{"formula": "Hf3Ti5Si8", "sg": "Pm", "xc": "rVV10", "remark": "doubtful: it includes the strain energy of another functional's geometry", "ΔHf [eV per atom]": -0.66}
{"formula": "SnPbSi6", "sg": "R3m", "xc": "PBEsol", "elastic stiffness c44 [GPa]": 35.72, "Poisson's ratio (Hill)": 0.266, "longitudinal wave speed cL in a polycrystal [km s⁻¹]": 5.346, "aggregate shear-wave velocity VS [km s⁻¹]": 3.018, "θD from the mean sound velocity [K]": 348.4}
{"formula": "TaNbN2", "sg": "Imm2", "xc": "PBEsol", "incompressibility [GPa]": 350}
{"formula": "AuBiCr2O6", "sg": "R3", "xc": "PBE+U", "magnetic moment [μB/atom]": 0.40}
{"formula": "InAgO", "sg": "C2/c", "xc": "PBEsol", "⟨dNN⟩ (Ag site, 2-fold coordination) [angstrom]": 2.122}
{"formula": "Hf3ZrO8", "sg": "I-42m", "case": "-1% [001] uniaxial strain", "xc": "PW91", "electron effective mass [m_0]": 0.80}
{"formula": "L12 VPt3", "xc": "LDA", "DOS near EF (about ±0.2 eV) [states/eV per atom]": 1.082, "mean magnitude of the group velocity on the Fermi surface [10⁵ m/s]": 2.677, "spin polarization near the Fermi level [%]": 73.90, "largest local magnetic moment (spin contribution) [Bohr magnetons]": 1.416, "observed": "VPt3 (phase not stated): ordered moment 1 μB (for V, 1.7 K, atomically ordered)"}
{"formula": "P", "case": "isolated sheet, strained +0.8% along both in-plane axes", "xc": "revPBE", "VBM depth below vacuum [eV]": 5.05}
{"formula": "MgZnO2", "sg": "Pmn21", "case": "-1.5% [001] uniaxial strain", "xc": "optB88-vdW", "calculated band gap [eV]": 1.93, "observed": "Mg0.5Zn0.5O (alloy): band gap 4.5 eV (film)"}
{"formula": "Nb3Ag", "sg": "P2/m", "xc": "r2SCAN", "DOS near EF (about ±0.2 eV) [states/eV per atom]": 0.751, "mean magnitude of the group velocity on the Fermi surface [10⁵ m/s]": 4.226}
{"formula": "GaAlN2", "sg": "R-3m", "case": "at 12 GPa", "xc": "HSE06@PBE", "calculated band gap [eV]": 4.03}
{"formula": "SrCaTi2O6", "sg": "I-42m", "case": "at 6 GPa", "xc": "PBEsol", "unit-cell parameter a [angstrom]": 5.336, "unit-cell edge length c [angstrom]": 7.741, "crystal density [g cm⁻³]": 4.813, "average nearest-neighbour interatomic distance [angstrom]": 2.033, "minimum first-shell distance around O [angstrom]": 1.927, "longest O–neighbour distance in the first coordination sphere [angstrom]": 1.935}
{"formula": "Ni3Au5", "sg": "P4mm", "xc": "PBE", "remark": "doubtful", "DOS near EF (about ±0.2 eV) [states/eV per atom]": 0.811, "spin polarization near the Fermi level [%]": -30.94}
{"formula": "VNbO4", "sg": "P-421m", "case": "under biaxial strain of -2.4% in the (110) plane, other dimensions fixed", "xc": "CHGNet 0.3.0 (machine-learned potential)", "strain energy [meV atom⁻¹]": 20.43, "mean in-plane normal stress in the tension-positive convention [GPa]": -13.56}
{"formula": "VReS4", "case": "sheet, -1% biaxial strain in its plane", "xc": "BLYP", "electron affinity χ [eV]": 4.15}
{"formula": "Zr2TiSe6", "sg": "P-3m1", "xc": "PBE", "volume per atom [Å³ per atom]": 21.7}
{"formula": "Cu2CdSnTe2S2", "sg": "Fmm2", "case": "under biaxial strain of +3% in the (001) plane, other dimensions fixed", "xc": "SevenNet-l3i5 (machine-learned potential)", "strain energy [meV atom⁻¹]": 15.44, "mean in-plane normal stress in the tension-positive convention [GPa]": 2.948}
{"formula": "Nb4S3Se5", "sg": "P3m1", "xc": "PBE+D3(BJ)", "ΔHf [eV per atom]": -0.98}
{"formula": "ScBiFe2O6", "sg": "R3", "xc": "PW91", "magnetic moment [μB/atom]": 0.60}
{"formula": "PtNi3AuZn3", "sg": "P-4m2", "case": "(100) in-plane biaxial strain of -1.6%", "xc": "PBE", "remark": "doubtful: the average over energy may be far from the value at the Fermi level itself, and can even change the other way", "DOS near EF (about ±0.2 eV) [states/eV per atom]": 0.661}
{"formula": "TiBiFe2O6", "sg": "R3", "case": "+2.4% uniaxial strain along [1-100]", "xc": "HSE06", "remark": "not the ground state", "largest local magnetic moment (spin contribution) [Bohr magnetons]": 3.926}
{"formula": "zincblende InN", "case": "(001) in-plane biaxial strain of -0.8%", "xc": "PET-MAD-S 1.6 (machine-learned potential)", "volume per atom [Å³ per atom]": 15.5, "observed": "unstrained InN (P63mc): volume 15.39 Å³/atom (diffraction)"}
{"formula": "WSe3", "sg": "P4/ncc", "xc": "GFN1-xTB (tight binding)", "remark": "doubtful: it relaxed to a cell whose proportions differ from the given one's by over 8%", "electron effective mass [m_0]": 0.67}
{"formula": "TiPdSi4", "sg": "Amm2", "xc": "SevenNet-l3i5 (machine-learned potential)", "remark": "without LO-TO splitting", "highest-frequency Γ mode without LO–TO splitting [1/cm]": 374}